Simulation summary

formula & symmetry & system & method & remark & result & expt. \\
\hline
zinc blende GeSi & - & - & PET-OMAD-S (machine-learned potential) & - & incompressibility 77 GPa & - \\
Ga5AlSb6 & P1 & Si substituting for Ga (site 5 of 5), 1 in 10 & optB88-vdW & doubtful: it includes the strain energy of another functional's geometry & ΔE$_{sub}$ 1.09 eV & - \\
MgTe$_3$Zn$_2$ (11-20) surface & P3m1 & 6.5-Å-thick slab & HSE06@PBE & - & calculated minimum vertical band gap 2.788 eV & - \\
FeSi-type AlPt & - & - & revPBE & doubtful & mean density of states in a window of roughly ±0.4 eV centred on E$_F$ 0.163 states/eV per atom & - \\
HfSi$_2$Zr & P2$_1$/m & $\mathrm{Ge_{Si}}$ (next to 3 Hf, 2 Si and 4 Zr), 1/16 substitution & r2SCAN & doubtful: it includes the strain energy of another functional's geometry & ΔE$_{sub}$ 0.31 eV & - \\
AlGa$_2$N$_3$ & P6$_3$mc & $\mathrm{Pb_{Ga}}$ (site 1 of 2), 1/12 substitution & PBE+D3(BJ) & - & total spin moment m$_s$ of the cell 0.960 μB; highest spin moment of any atom 0.252 μB & - \\
MoReS$_5$SeW & - & 2D form & PBEsol & doubtful & mean density of states in a window of roughly ±0.4 eV centred on E$_F$ 0.452 states/eV per atom & - \\
Al$_2$As$_2$GaP & P3m1 & $\mathrm{Al_{As}}^{×}$ (next to 1 Al and 3 Ga), 24-atom cell, chemical potentials of the pure elements & PBE+D3(BJ) & doubtful: it includes the strain energy of another functional's geometry & energy of formation 2.55 eV & - \\
GeO$_8$SiZn$_4$ & I-4 & $\mathrm{Zn_{i}}^{×}$, calculated in a cell of 28 atoms & PBEsol & - & maximum displacement of a host atom from its unrelaxed position 2.300 angstrom & - \\
Hf$_2$NiRu & Fm-3m & - & PBE & - & C$_{33}$ 217.1 GPa & - \\
MoS$_3$TeW & P3m1 & $\mathrm{Br_{S}}$ (site 2 of 3), ε$_{biaxial}$ = +3%, strain plane (0001) in the ordered-cell basis, doping level 1/12 & PET-OMAD-S (machine-learned potential) & doubtful: it includes the strain energy of another functional's geometry & ΔE$_{sub}$ 1.22 eV & - \\
Mn3Sn & P63/mmc & (0001) surface, 6.4 Å film & PBEsol & - & γ$_{surf}$ 1.93 J/m^2 & - \\
ZrO2 & Pca21 & (100) surface, 10.5 Å film & rigid-ion Morse (force field) & - & γ$_{surf}$ 2.40 J/m^2 & ZrO2 (monoclinic, P21/c): mean surface energy = 1.9 J/m² (surface enthalpy, derived from experimental data) \\
BrGePPb & Pmn2$_1$ & - & rev-vdW-DF2 & - & hole conductivity effective mass (directional harmonic mean) 0.389 m_e & - \\
Ge$_3$Sn & P6$_3$mc & $\mathrm{Ge_{Sn}}^{×}$, Sn-rich limit, 32-atom supercell & PBE & - & energy of formation -0.14 eV & - \\
BN & P-6m2 & sheet, 1 layer & HSE06 & - & calculated bandgap 5.64 eV & BN (P-6m2): optical gap = 5.83 eV (film, 1 layer, UV-vis absorption) \\